[PET-OMat-S (machine-learned potential)] Sn4SSe2Te (Pmmm) (remark: without LO-TO splitting): maximum zone-center phonon frequency (no LO-TO splitting) = 155 1/cm
[PBE] monoclinic Ru₄PtCu₄Al₃ (Cm), -1% (001) biaxial strain: volume per atom = 13 Å³ per atom
[PBEsol] rhombohedral Ti₂PtNiSn₂ (R3m), at the lattice parameters of Zr₂PtNiSn₂: avg. NN distance rNN = 2.647 Å, average Ti-site bond length (first coordination sphere) = 2.846 Å
[PBEsol] rock-salt NbC (Fm-3m): density of states within about 0.2 eV of the Fermi energy = 0.362 states/eV per atom, average vF = 8.191 10⁵ m/s
[PBEsol] hexagonal ScAl₂N₃ (P6₃mc), shear strain of +2.25% between the [11̄00] and [112̄0] directions: computed Eg (direct) = 3.202 eV
[PBE+U] orthorhombic MgFeCr₄O₈ (Imm2): net magnetization = 0.3 μB per atom
[PBE0@PBE] CdCl2 (R-3m), on the lattice of CdBr2: computed Eg (direct) = 5.599 eV [experiment: unstrained CdCl2 (R-3m): band gap 6.4 eV (single crystal, near-normal-incidence reflectance)]
[PBE] rhombohedral In₆AlSb₇ (R3), -2.4% (0001) biaxial strain: ΔE vs. the undeformed cell = 10.97 meV/atom, mean in-plane stress σ∥ (positive = tensile) = -2.148 GPa
[LDA] monoclinic ordered Zr₀.₂₅Ti₀.₇₅Si₀.₅Ge₀.₅ (Pm), 8 GPa: density of states within about 0.2 eV of the Fermi energy = 0.388 states/eV per atom
[PBE] orthorhombic CdSnTe₂ (Cmmm), shear strain of +1.5% between the [010] and [001] directions (remark: doubtful): density of states within about 0.4 eV of the Fermi energy = 0.215 states/eV per atom
[LDA] cubic TiSiO₄ (F4̄3m) (remark: without LO-TO splitting): maximum zone-center phonon frequency (no LO-TO splitting) = 1087 1/cm
[PBEsol] orthorhombic FeTeS (Pmn2₁): length of lattice vector a = 3.613 Å, b = 4.773 Å, c-axis lattice parameter = 5.776 Å, crystallographic density Dx = 7.184 g/cm³, avg. NN distance rNN = 2.332 Å, distance from tellurium to the closest atom in its first coordination shell = 2.453 Å
[HSEsol] NiSnO2Cl2, sheet, -0.75% uniaxial strain along a shortest lattice vector: net magnetization = 0.3 μB per atom
[PBEsol] Pb2ZrSnO6 (P4/mmm): formation energy from the elements = -2.0 eV atom⁻¹
[PBEsol] Pt3NiSiGe3 (Pm): density of states within about 0.2 eV of the Fermi energy = 0.292 states/eV per atom
[PBE+SOC] B2 NiAl (Pm-3m) (remark: without LO-TO splitting): maximum zone-center phonon frequency (no LO-TO splitting) = 289 1/cm
[PET-OMat-S+D3(BJ) (machine-learned potential)] tetragonal ordered Ga₀.₅Al₀.₅Bi (P4̄m2), +1% [001] uniaxial strain: volume per atom = 32 Å³ per atom
[HSE06@PBE] monoclinic ordered InTe₀.₂₅Se₀.₂₅S₀.₅ (Pm): computed Eg (direct) = 1.730 eV
[PET-OMAD-S (machine-learned potential)] tetragonal CaMoS₂Cl (I4̄m2), -1.5% [100] uniaxial strain: ΔE vs. the undeformed cell = 1.169 meV/atom, axial stress under uniaxial loading (tensile positive) = -0.990 GPa
[rev-vdW-DF2] BAs (P63/mmc), +4.5% uniaxial strain along [11-20]: length of lattice vector a = 3.400 Å, crystallographic density Dx = 3.735 g/cm³, avg. NN distance rNN = 1.960 Å, distance from arsenic to the closest atom in its first coordination shell = 1.960 Å, largest As–ligand distance in the first coordination shell = 2.007 Å, mean transverse normal strain = -0.736 % [experiment: unstrained BAs (F-43m): density 5.22 g/cm³]
[PBE] ordered Sn₀.₅Ge₀.₅Se, free-standing 2D crystal, strained +2.4% along both in-plane axes: hole effective mass mh* harmonically averaged over directions = 0.345 m0, ΔE vs. the undeformed cell = 6.724 meV/atom, mean normal membrane stress (tension positive) = 0.963 N/m
[PBE] face-centered cubic Pd: density of states within about 0.2 eV of the Fermi energy = 2.228 states/eV per atom, average vF = 2.757 10⁵ m/s, G_VRH = 43.20 GPa, E_VRH = 119.4 GPa, elastic stiffness constant C11 = 199.8 GPa, elastic stiffness constant C12 = 152.7 GPa [experiment: shear modulus 44.1 GPa (polycrystal, 293 K), Young's modulus 112 GPa (in tension), C11 227.1 GPa (single crystal, 300 K), C12 173 GPa (fcc)]
[PBE] WP (P-6m2): length of lattice vector a = 3.246 Å, c-axis lattice parameter = 3.212 Å, crystallographic density Dx = 12.17 g/cm³, avg. NN distance rNN = 2.468 Å, shortest interatomic distance involving W = 2.468 Å [experiment: WP (Pnma): density 12.4 g/cm³]
[PBE] hexagonal ordered W₀.₂₅Mo₀.₇₅N (P6̄m2), -3% (0001) biaxial strain: density of states within about 0.2 eV of the Fermi energy = 0.343 states/eV per atom, ΔE vs. the undeformed cell = 43.81 meV/atom, mean in-plane stress σ∥ (positive = tensile) = -24.46 GPa
[r2SCAN] tetragonal ScAsO₄ (I4₁/a): hole effective mass mh* harmonically averaged over directions = 1.625 m0
[PBE] Ti3Hf (P63/mmc), on the lattice of Ti3Al: computed VBM–CBM gap = 0.0 eV
[PET-OMat-S (machine-learned potential)] InBiSTe₂, free-standing 2D crystal: formation energy from the elements = -0.2 eV atom⁻¹
[PBE] monoclinic Si₄CGe₃ (Pm), +3.6% [001] uniaxial strain: volume per atom = 19 Å³ per atom
[PET-OMat-S (machine-learned potential)] monoclinic In₄Ga₃BN₈ (Pm): formation energy from the elements = -0.1 eV atom⁻¹
[r2SCAN] Cs2AgInBr3Cl3 (Cmmm): energy relative to the Fmm2 ordering = 47.52 meV/atom
[PBEsol] TaS₂, free-standing 2D crystal, strained +4% along both in-plane axes: lowest optical phonon frequency at Γ (imaginary shown as negative) = 203.4 1/cm
[PBE] MoReSe₄, free-standing 2D crystal, at the lattice parameters of MoReS₄: workfunction = 4.2 eV